Simulation summary

crystal & symmetry & case & method & calculated direct gap E_g,dir [eV] & lab value \\
\hline
t-HfO2 & - & under biaxial strain of -2.4% in the (001) plane & hybrid DFT (HSE06) & 6.482 & unstrained HfO2 (phase not stated): smallest direct gap 5.9 eV \\
rock-salt BaO & - & - & DFT (PBEsol) & 1.883 & smallest direct gap 3.98 eV (NaCl type, single crystal, 2 K, direct gap at X point) \\
MgCd2S3 & P-3m1 & - & revM11 & 7.266 & - \\
OsGaAl & I4mm & - & hybrid DFT (HSE06) & 2.017 & - \\
BaSrO4 & Cmmm & +1% biaxial strain in the (100) plane, other dimensions held & DFT-LDA & 2.252 & - \\
LiH3N3C3O3Cl & R3m & - & HISS & 7.175 & - \\
ScIn2GaO6 & P-6m2 & - & DFT (PBEsol) & 2.003 & - \\
Ga5P2As2Sb & R3m & - & hybrid DFT (HSE06) & 0.500 & - \\
Cd4Zn3S6Se & R3m & pressure: 3 GPa & DFT (r2SCAN) & 1.291 & - \\
wurtzite BeTe & P63mc & under biaxial strain of +0.75% in the (11-20) plane & GW (G₀W₀@r2SCAN) & 3.915 & unstrained BeTe (F-43m): smallest direct gap 4.2 eV \\
KCu3S2 & P-3m1 & - & DFT (r2SCAN) & 1.704 & KCu3S2 (C2/m): band gap 1.46 eV (powder, UV-vis absorption) \\
SiGeO4 & Cc & +0.8% biaxial strain in the (001) plane & r2SCAN+D3(BJ) & 5.393 & - \\
Au2SiTe3 & Cmc21 & - & DD-RSH-CAM & 2.033 & - \\
Ga2Al2TeS3Se2 & P1 & - & WC & 1.692 & - \\
PbBr2 & Fm-3m & - & DFT-LDA & 2.794 & PbBr2 (Pnma): band gap 4.23 eV (from exciton spectrum) \\
ordered AlAs0.2Sb0.8 & I-4m2 & - & HISS+SOC & 1.608 & - \\